AM05 run on Ta2Ru4NiPt (#123) finished: average DOS within approximately ±0.2 eV of the Fermi level = 0.863 states/eV per atom
PBEsol run on SrSe2 (#15) finished: bulk modulus B = 41 GPa
MACE-MPA-0 (machine-learned potential) run on NbMo7 (#123), applied [100]–[001] shear of +2.4% finished: E_strain = 2.324 meV per atom, stress in shear = 1.957 GPa
MACE-MPA-0 (machine-learned potential) run on Ta6NbMo5 (#71) finished: E_f = -0.15 eV/atom
PBEsol run on CdZrSi2O7 (#5) finished: electron band mass = 0.53 m₀
PET-OMat-S+D3(BJ) (machine-learned potential) run on C10H12Br2CuN4O2 (#2) (remark: without LO-TO splitting) finished: maximum zone-center phonon frequency (no LO-TO splitting) = 3149 cm⁻¹
SOGGA11 run on MgZrS2 (#194) (remark: without LO-TO splitting) finished: maximum zone-center phonon frequency (no LO-TO splitting) = 403 cm⁻¹
rev-vdW-DF2 run on V2MoS8 (#35), 1 GPa finished: average DOS within approximately ±0.4 eV of the Fermi level = 0.370 states/eV per atom
HSE06@PBE run on 2H-AgGaO2 (P63/mmc) finished: computed bandgap = 1.95 eV [observed: AgGaO2 (3-layer polytype, R-3m): band gap = 2.5 eV (powder, diffuse reflectance)]
HISS+SOC run on AuCoO2 (#194), -2.25% strain applied along the [0001] axis finished: computed bandgap = 1.66 eV
PBEsol+DMFT run on MnFe2Si (#225), under biaxial strain of +2% in the (001) plane, other dimensions fixed finished: largest long-lived d-shell local moment in the paramagnetic state = 2.739 μB, largest instantaneous d-shell magnetic moment = 3.071 μB
PBEsol run on InAlSb2 (R3m), -2% biaxial strain in the (0001) plane finished: atomic volume = 31.0 Å3/atom
r2SCAN run on La2CoLiC (#123) finished: single-crystal elastic constant C33 = 249.3 GPa, single-crystal elastic constant C44 = 24.05 GPa, VRH Poisson's ratio = 0.282, longitudinal wave velocity of the polycrystalline aggregate = 4.790 km s⁻¹, isotropic aggregate V_S = 2.639 km s⁻¹, Debye temperature from elastic constants = 316.9 K
r2SCAN run on LaCuSb (#194) finished: atomic volume = 24.9 Å3/atom
HSE06 run on Ba2TiPbO6 (#123) finished: computed bandgap = 1.12 eV
r2SCAN+D3(BJ) run on C6N4 (P21/c), +0.8% biaxial strain in the (010) plane finished: electron band mass = 1.41 m₀
PBEsol run on CaPb2Te3 (#71), constrained to the CaSn2Te3 lattice finished: bulk modulus B = 53 GPa
LDA run on CoPd (P4/mmm) finished: average DOS within approximately ±0.2 eV of the Fermi level = 1.202 states/eV per atom, Fermi velocity averaged over the Fermi surface = 3.256 10⁵ m/s, spin polarization around the Fermi energy = -75.33 %, largest local spin magnetic moment μ_spin = 1.859 μB [observed: CoPd (phase not stated): ordered moment = 2 μB (for Co, neutron diffraction)]
PET-MAD-S 1.6 (machine-learned potential) run on Sc2Pd3Au4 (C2/m) finished: bulk modulus B = 118 GPa
SevenNet-l3i5 (machine-learned potential) run on Li4MnPd5 (P4/mmm) (remark: not the ground state; without LO-TO splitting) finished: maximum zone-center phonon frequency (no LO-TO splitting) = 438 cm⁻¹
BEEF-vdW run on ScRhNiSn (#216) finished: atomic volume = 16.4 Å3/atom
CHGNet 0.3.0 (machine-learned potential) run on IrRuZnGa (#216), -1% (110) biaxial strain finished: atomic volume = 13.8 Å3/atom
r2SCAN run on scandium dioxide (#141) finished: average DOS within approximately ±0.2 eV of the Fermi level = 1.447 states/eV per atom, energy relative to the C2/m phase = 517.2 meV per atom
r2SCAN+rVV10 run on Ru2As3Bi (#6) finished: median photon energy hν for optical transitions = 2.928 eV